First-principles data

| compound | space group | case | functional | remark | result | measured |
|---|---|---|---|---|---|---|
| (11-20)-oriented AlSnS2 surface | R-3m, No. 166 | film 8.6 angstroms in thickness | SCAN+rVV10 | - | workfunction 5.41 eV | - |
| PdCr2Te4 | I41/amd, No. 141 | substitutional Ni impurity at the Cr site, 1/8 substitution | vdW-DF2 | - | average DOS within approximately ±0.4 eV of the Fermi level 0.496 states/eV per atom; DOS spin polarization near EF 18.38 %; total spin magnetic moment of the cell 18.09 μB; highest spin magnetic moment among all atomic sites 2.780 μB | - |
| (110)-oriented AgTeSe4 surface | P2/c, No. 13 | film 7.9 angstroms in thickness | HISS | - | workfunction 5.48 eV | - |
| delafossite silver indium oxide | - | - | GW (G0W0@r²SCAN) | - | theoretical largest spacing between adjacent energy levels near the Fermi level 1.703 eV; theoretical energy separation between the highest filled and lowest empty states 1.703 eV | band gap = 2.05 eV (3-layer polytype, powder, diffuse reflectance) |
| Mn2CoO6 | - | 2D form | r²SCAN+rVV10 | doubtful | theoretical largest spacing between adjacent energy levels near the Fermi level 0.869 eV | - |
| Cd2Hf2Pt3 | Cm, No. 8 | - | r²SCAN+SOC | - | average DOS within approximately ±0.4 eV of the Fermi level 0.415 states/eV per atom | - |
| Ti2ZnN MAX phase | - | substitutional Hg impurity at the Zn site, 25% Hg substitution | sX-LDA | - | average DOS within approximately ±0.4 eV of the Fermi level 0.416 states/eV per atom | - |
| (110)-oriented NbMoN surface | P4/nmm, No. 129 | film 8.7 angstroms in thickness | optB88-vdW | - | workfunction 4.21 eV | - |
| La2Mn2CGe2 | C2/m, No. 12 | - | PBEsol | - | bulk elastic modulus 92 GPa | - |
| La2Zr2O5Te2 | I4/mmm, No. 139 | - | r2SCAN | - | formation energy per atom -3.14 eV/atom | - |
| In2GaP2As | Cm, No. 8 | substitutional Si impurity at the P site (site 2 of 4), 1/12 substitution | PBEsol | doubtful | substitution energy 1.61 eV | - |
| Hf5Te4 | I4/m | Y substituting for Hf (12-fold site), 6.67% Y | SG4 | - | average DOS within approximately ±0.4 eV of the Fermi level 0.600 states/eV per atom | - |
| Hf2PdGe2 | P4/mbm, No. 127 | - | PBEsol+DMFT | - | largest screened d-shell local moment in the paramagnetic phase 0.013 μB; largest equal-time local magnetic moment of any d shell 0.792 μB; quasiparticle mass renormalisation 1.008 | - |
| Li3NbO4 (trilithium niobate) | Pmn21, No. 31 | (110) facet, film 8.5 angstroms in thickness | HISS | - | theoretical bandgap energy 7.35 eV | - |
| MgSbSe2Br | - | thin (110)-oriented layer, film thickness ~11 Å, plane indexed on the ordered lattice, I replacing the outermost Br atoms | PBEsol | - | IP 5.76 eV | - |
| Na2InBiI6 | R3 | neutral Na vacancy (site 2 of 2), 40-atom cell | r2SCAN | - | theoretical largest spacing between adjacent energy levels near the Fermi level 1.508 eV; theoretical energy separation between the highest filled and lowest empty states 0.000 eV | - |
| PdAu8 | I4/mmm, No. 139 | - | EAM (force field) | - | elastic stiffness c44 45.74 GPa; νH 0.416; aggregate compressional wave velocity VP 3.369 km s⁻¹; polycrystalline shear wave velocity 1.277 km s⁻¹; Debye temperature from elastic constants 168.6 K | - |
| TiNbZn2 | P4/mmm, No. 123 | neutral H interstitial, simulation box of 32 atoms | r²SCAN+SOC | - | average DOS within approximately ±0.4 eV of the Fermi level 0.587 states/eV per atom | - |
| YbB2 (ytterbium diboride) | P6/mmm, No. 191 | substitutional C impurity at the B site, 1/36 substitution | MS-PBEl | - | average DOS within approximately ±0.4 eV of the Fermi level 0.295 states/eV per atom | - |
| ordered HfTe0.5S1.5 | P-3m1, No. 164 | - | HISS | doubtful: it includes the strain energy of another functional's geometry | ΔH_mix relative to HfS2 (P-3m1) and HfTe2 (P-3m1) 17.04 meV per atom | - |
| LaYAl2O6 | Imm2, No. 44 | neutral Y vacancy, simulation box of 40 atoms | vdW-DF-cx | - | total spin magnetic moment of the cell 2.966 μB; highest spin magnetic moment among all atomic sites 0.355 μB | - |
| (100)-oriented YPd3Au4 surface | Immm, No. 71 | film 4.0 angstroms in thickness | r²SCAN+SOC | - | theoretical bandgap energy 0.00 eV | - |
| Ni6Zn2C | P4/mmm, No. 123 | neutral Ni vacancy (12-fold site), simulation box of 36 atoms | r2SCAN | - | mean outward displacement of first-shell atoms from the defect site -0.027 Å; maximum atomic displacement in the host lattice 0.131 Å | - |
| Cs2NaCoF6 | R-3m, No. 166 | substitutional Sr impurity at the Na site, 1/4 substitution | r2SCAN | - | total spin magnetic moment of the cell 15 μB; highest spin magnetic moment among all atomic sites 3.188 μB | - |
| CsTe | Pbam, No. 55 | substitutional Ba impurity at the Cs site, 6.25% Ba substitution | r2SCAN | - | a-axis length 6.197 Å; lattice parameter b 11.75 Å; c-axis length 4.988 Å; mean dopant–neighbour distance over the 11 closest atoms 3.917 Å; ΔV/V (per-atom volumes) -1.205 % | - |
| PdNiSn4 | P4/mmm, No. 123 | - | PBEsol | - | elastic stiffness c33 130.8 GPa; elastic stiffness c44 23.19 GPa; νH 0.374; aggregate compressional wave velocity VP 3.896 km s⁻¹; polycrystalline shear wave velocity 1.748 km s⁻¹; Debye temperature from elastic constants 212.5 K | - |
| TaWMo2N4 | C2, No. 5 | neutral C interstitial, 24-atom simulation cell, with respect to the elemental phases | PET-OMat-S (machine-learned potential) | - | E_f 3.44 eV | - |
| (11-20)-oriented ordered Hf0.25Zr0.5Ti0.25N surface | P3m1, No. 156 | film 7.7 angstroms in thickness | HSE06 | - | theoretical bandgap energy 0.00 eV | - |
| ordered Mg2.5Zn0.5Ga | P63/mmc, No. 194 | substitutional Au impurity at the Mg site (4-fold site), 1/30 substitution | PBEsol | - | substitution energy -0.69 eV | - |
| In4GaAlAs6 | C222 | Sn substituting for In (site 1 of 2), 1 in 8 | r²SCAN+rVV10+SOC | doubtful: it includes the strain energy of another functional's geometry | substitution energy 1.21 eV | - |
| SrAs2S6 | P-31m, No. 162 | - | r2SCAN | - | electron effective mass m* 0.48 mₑ | - |
| Nb2C (niobium hemicarbide) | P-3m1, No. 164 | substitutional Zr impurity at the Nb site, 1/18 substitution | r²SCAN+rVV10 | - | substitution energy -0.02 eV | - |